Calculated properties

Task: estimate the GAM result for PbZr4Ge (Imma).
Answer: volume 22.2 Å³/atom

Q: What does PBEsol give for MnMgO2 (P4/mmm) (remark: not the ground state)?
A: The bulk modulus is 130 GPa.

Task: estimate the HSE06 result for FeLiF4 (Cmmm) (+1.6% uniaxial strain along [100], other dimensions held).
Answer: mean distance to the nearest neighbour 1.945 Å, shortest distance from Fe to its first shell of neighbours 1.884 Å and longest distance from Fe to its first shell of neighbours 1.984 Å

Task: estimate the PBEsol+D3(BJ) result for AgRb2F5 (P4/mmm).
Answer: calculated band gap 0.00 eV

Task: estimate the r²SCAN result for Al2ScBN4 (Pm) (remark: doubtful: the cell and its end members may not have kept one structure).
Answer: energy of mixing from ScAl3N4 and ScB3N4 in the Pm structure 166.5 meV/atom

Task: estimate the HSE06 result for AgRuNb2 (P4/mmm).
Answer: elastic constant C13 166.8 GPa, elastic constant C33 322.2 GPa, elastic constant C44 118.5 GPa, Poisson's ratio (Hill average) 0.336, longitudinal speed of sound in a polycrystal 5.556 km/s and transverse speed of sound in a polycrystal 2.761 km/s

Task: estimate the r2SCAN-L result for Hf4SbC2As (P-6m2).
Answer: volume 16.6 Å³/atom

Measurements on ZrN (Fm-3m) find a plasma energy of 7.66 eV (film, 295 K, Drude-Lorentz fit to published optical spectra), a plasma energy of 7.35 eV (film, 295 K, Drude-Lorentz fit to published optical spectra) and a plasma energy of 8.07 eV (at room temperature, by spectroscopic ellipsometry, on an epitaxial film).
Task: estimate the r²SCAN result for rock-salt zirconium nitride (-1.5% uniaxial strain along [111]).
Answer: density of states within about 0.2 eV of the Fermi level 0.321 states/eV per atom, mean Fermi velocity 10.35 10⁵ m/s, Drude plasma energy (mean over directions) 8.877 eV, Drude plasma energy (in the basal plane) 8.889 eV, Drude plasma energy (along c) 8.853 eV and resistivity times mean free path, ρλ (mean over directions) 6.754 10⁻¹⁶ Ω m²

Q: What does r2SCAN+rVV10 give for beta-HfBaP2O8 (+0.75% biaxial strain in the (0001) plane)?
A: The calculated smallest direct gap is 5.089 eV.

Task: estimate the vdW-DF3-opt2 result for Na2AuBr (Fm-3m).
Answer: lowest optical phonon at the zone centre (negative if imaginary) 64.78 cm⁻¹

Q: What does r²SCAN give for Cs2TeBr4I2 (C2/m)?
A: The density is 4.355 g/cm³, the mean distance to the nearest neighbour is 3.062 Å, the lattice constant a is 13.84 Å, the lattice constant b is 8.105 Å, the lattice constant c is 8.106 Å and the β of the conventional cell is 125.8 °.

Task: estimate the HSE12+SOC result for Al2RhIr (Cmme).
Answer: density of states within about 0.2 eV of the Fermi level 0.340 states/eV per atom